| Crystal | Space group | Method | Volume [Å³ per atom] | measured |
|---|---|---|---|---|
| dichromium nitride (Cr$_{2}$N) | No. 162 | B3LYP | 11.1 | volume 9.97 Å³/atom (diffraction) |